{"compound": "Pb2Mg2S2TeSe", "space_group": "Pm", "method": "PET-OMat-S (machine-learned potential)", "volume [Å³ per atom]": 32.2}
{"compound": "Hf4Sr3BaO12", "space_group": "Amm2", "method": "PBEsol", "volume [Å³ per atom]": 13.7}
{"compound": "Mg2HgS2Te", "space_group": "P3m1", "method": "PET-OMAD-S (machine-learned potential)", "volume [Å³ per atom]": 26.5}
{"compound": "ZnCdAs8", "space_group": "P-1", "method": "PET-MAD-S 1.6 (machine-learned potential)", "volume [Å³ per atom]": 23.2}
{"compound": "Al9Cu4Ni2", "space_group": "P-3m1", "method": "PBEsol", "volume [Å³ per atom]": 14.1}
{"compound": "Al2InSc4N7", "space_group": "R-3m", "system": "at 4.5 GPa", "method": "SevenNet-0+D3(BJ) (machine-learned potential)", "volume [Å³ per atom]": 10.3}
{"compound": "La5PSb4", "space_group": "I4/mmm", "system": "+2.4% biaxial strain in the (001) plane", "method": "r2SCAN", "volume [Å³ per atom]": 35.3}
{"compound": "ZnHg5S4TeSe", "space_group": "Pm", "system": "at 2 GPa", "method": "Stillinger-Weber (force field)", "volume [Å³ per atom]": 25.2}
{"compound": "cubic Laves phase Rh2Pu", "method": "SOGGA", "volume [Å³ per atom]": 16.7, "expt.": "volume 17.49 Å³/atom (diffraction)"}
{"compound": "Zn10Au3NiMg2", "space_group": "Cm", "method": "r2SCAN", "volume [Å³ per atom]": 15.5}
{"compound": "Co8MoWTi2", "space_group": "P3m1", "method": "SevenNet-0 (machine-learned potential)", "volume [Å³ per atom]": 12.2}
{"compound": "C13H12N2O2", "space_group": "P-1", "system": "at 3 GPa", "method": "rVV10", "volume [Å³ per atom]": 7.9, "expt.": "C13H12N2O2 (P-1) at ambient pressure: volume 10.06 Å³/atom (298 K, diffraction)"}
{"compound": "CuNiCo", "space_group": "P3m1", "method": "PBEsol", "volume [Å³ per atom]": 10.7}
{"compound": "Pd3Au", "space_group": "Cmmm", "system": "at 6 GPa", "method": "OFR2", "volume [Å³ per atom]": 14.8}
{"compound": "Zn7S3Se4", "space_group": "Imm2", "system": "-0.5% biaxial strain in the (001) plane", "method": "Stillinger-Weber (force field)", "volume [Å³ per atom]": 21.5}
{"compound": "CrPtF6", "space_group": "P-1", "system": "spins alternating (100) planes", "method": "PBEsol", "volume [Å³ per atom]": 12.3}